Simulation summary

Measurements on C16H30Si2 (P-1) at ambient pressure find a volume of 9.78 Å³/atom (178 K, diffraction). We ran HSE06+D3(BJ) on C16H30Si2 in P-1 (at 2 GPa) and found that its V/N is 7.8 Å3/atom.
In experiments on ZrGe2 (Cmcm), the volume is 17.78 Å³/atom (diffraction). When zirconium digermanide in P4/nmm is calculated with OFR2, the V/N is 18.8 Å3/atom.
We ran r2SCAN on WRu2Ni3Al4 in P4mm and found that its V/N is 12.7 Å3/atom.
We ran PET-MAD-S 1.6 (machine-learned potential) on MoCr5AlGa in Pmm2 (-1.2% biaxial strain in the (001) plane) and found that its V/N is 12.2 Å3/atom.
In the lab, unstrained C4H10N2O4 (P212121) shows a volume of 8.11 Å³/atom (diffraction). We ran r2SCAN+D3(BJ)-ATM on C4H10N2O4 in P212121 (-1.5% biaxial strain in the (001) plane) and found that its V/N is 7.7 Å3/atom.
Experimentally, unstrained NiTi (P21/m) has a volume of 13.69 Å³/atom (diffraction). We ran PBEsol on NiTi in P31m (+1% uniaxial strain along [0001]) and found that its V/N is 13.1 Å3/atom.
When PdNi3Au3In3 in P3m1 is calculated with SevenNet-l3i5 (machine-learned potential), the V/N is 18.1 Å3/atom.
We ran HSE06+D3 on N in Immm (remark: doubtful: two programs disagree under rev-vdW-DF2) and found that its V/N is 21.3 Å3/atom.
We ran PET-OMat-S (machine-learned potential) on Mn2W3Sn in Cmmm and found that its V/N is 15.4 Å3/atom.
We ran r2SCAN+D3(BJ) on Pt3SeS3Te2 in P3m1 and found that its V/N is 20.7 Å3/atom.
We ran r2SCAN on ordered Hf0.5Zr0.5C in P4/mmm and found that its V/N is 12.8 Å3/atom.
We ran MACE-MPA-0 (machine-learned potential) on PdNi2Si4 in R-3m and found that its V/N is 13.9 Å3/atom.
When LuCuNiGe2 in I-4m2 is calculated with r2SCAN, the V/N is 15.8 Å3/atom.
We ran PBEsol on Sr2MnNbO6 in Fm-3m (started as Fm-3m) (remark: doubtful) and found that its V/N is 11.7 Å3/atom.
We ran PBEsol on MoPtTi in Cmmm and found that its V/N is 15.2 Å3/atom.
When Ti5Ru6Al in Immm is calculated with r2SCAN+rVV10, the V/N is 14.1 Å3/atom.
When Ta8Nb2Pd in C2/m (-1.6% uniaxial strain along [010]) is calculated with SevenNet-0 (machine-learned potential), the V/N is 18.0 Å3/atom.
We ran PET-OMat-S (machine-learned potential) on VMoB2 in P-1 and found that its V/N is 9.8 Å3/atom.
When ordered Al0.25Ga0.75Te0.75Se0.25 in Cm is calculated with r2SCAN+D3(BJ), the V/N is 28.9 Å3/atom.
When FeCo4Pt6Cu in Pmm2 is calculated with HSE06 (remark: doubtful: the cell isn't fully relaxed), the V/N is 14.1 Å3/atom.
We ran LDA on RbAlBiH in P3m1 and found that its V/N is 26.1 Å3/atom.
We ran PET-OMAD-S (machine-learned potential) on PdCu8 in I4/mmm (+1.2% uniaxial strain along [001]) and found that its V/N is 11.7 Å3/atom.
In experiments on unstrained ZrO (Fm-3m), the volume is 12.33 Å³/atom (diffraction). We ran PBEsol on hexagonal zirconium monoxide (+1% biaxial strain in the (0001) plane) and found that its V/N is 12.7 Å3/atom.
We ran optB88-vdW on Y3ScGeBiSe2 in Pm and found that its V/N is 25.5 Å3/atom.
When Pt4AgPdPb2 in I4/mmm is calculated with HSE06, the V/N is 17.2 Å3/atom.
We ran MACE-MPA-0 (machine-learned potential) on Nb3MoRu2 in P4/mmm (+1% biaxial strain in the (001) plane) and found that its V/N is 16.6 Å3/atom.
Experiment gives unstrained Li2TiF6 (P42/mnm) a volume of 10.64 Å³/atom (diffraction). We ran PET-MAD-S 1.6 (machine-learned potential) on Li2TiF6 in P42/mnm (+1.6% biaxial strain in the (100) plane) and found that its V/N is 10.7 Å3/atom.
When KNbO3 (P4mm) at ambient pressure is measured, the volume is 12.98 Å³/atom (diffraction). We ran LAK on cubic perovskite potassium niobate (at 4 GPa) and found that its V/N is 13.1 Å3/atom.
Measurements on C42H28 (P-1) find a volume of 9.95 Å³/atom (123 K, diffraction). When triclinic rubrene (C42H28) in P-1 is calculated with rVV10 (remark: doubtful: the cell isn't fully relaxed), the V/N is 9.3 Å3/atom.
When ordered Mg0.4Cd0.2Hg0.4Te in C222 is calculated with r2SCAN+rVV10, the V/N is 34.1 Å3/atom.
We ran r2SCAN+rVV10 on ordered Zr1.5Ti0.5NbGe2 in Amm2 and found that its V/N is 17.8 Å3/atom.
We ran HSE06 on CuAl3As2Te2 in P-4m2 and found that its V/N is 25.1 Å3/atom.